r2SCAN+rVV10 gives gallium monoselenide (space group #12) a V/N of 27.2 Å3/atom. In the lab, GaSe (P63/mmc) shows a volume of 24.24 Å³/atom (diffraction).

r2SCAN meta-GGA predicts that LiTi$_3$N$_4$ (space group #166) has a V/N of 9.6 Å3/atom.

PBEsol, at 300 K with vibrations gives YbAg4 (space group Pnma) a finite-temperature volume V at 300 K (DFT-PBEsol, vibrations included) of 19.15 Å3/atom.

r2SCAN+rVV10 predicts that K$_3$Be$_4$(P$_3$O$_{10}$)(PO$_4$)$_2$ (space group #5) has a wavenumber of the lowest optical phonon at the Γ point of -8 cm-1 and a highest Γ-point phonon frequency including LO–TO splitting of 1308 cm-1.

r2SCAN+rVV10 gives Na$_4$Tl$_{15}$Te$_{20}$ (space group #75) a V/N of 32.6 Å3/atom.

r2SCAN+rVV10 gives KLiNb2O6 (space group P4mm) a V/N of 12.7 Å3/atom.

r2SCAN+rVV10 predicts that BaHgSnS$_4$ (space group #40) has a formation energy of -1.04 eV atom⁻¹.

r2SCAN+rVV10 predicts that Li$_4$CuCl$_5$ (space group #15) has a magnetic moment of 0.00 μB/atom.